DFT-PBEsol predicts that TaRhCoPt (space group Pmmm, orthorhombic) has a net moment of 0.2 μB/atom.
DFT-r2SCAN predicts that CrHf2NbN4 (space group I-4m2) (on the lattice of CrTi2NbN4) has a net moment of 0.4 μB/atom.
LDA+SOC gives MnCo (space group Cmmm, orthorhombic) (remark: not the ground state) a net moment of 0.0 μB/atom.
DFT-HSE06 predicts that double perovskite Ba2MnWO6 (remark: not the ground state) has a net moment of 0.5 μB/atom.
GAM predicts that Sr2RhFeGe2 (space group P-4m2, tetragonal) (same cell size and shape as Sr2RhFeSi2) has a net moment of 0.4 μB/atom.
HSE06+D3(BJ) predicts that eriochalcite (H4CuO2Cl2) (2.5 GPa) has a net moment of 0.1 μB/atom.
DFT-r2SCAN predicts that PtNi (space group R-3m, rhombohedral) has a net moment of 0.6 μB/atom. When Ni0.5Pt0.5 (alloy, Fm-3m) is measured, the saturation moment per atom is 0.22 μB (average moment per atom).
SCAN+rVV10 predicts that Ti2Cr2CN3 (space group Cmm2, orthorhombic) ([001] axis strained uniaxially by +1.5%) has a net moment of 0.0 μB/atom.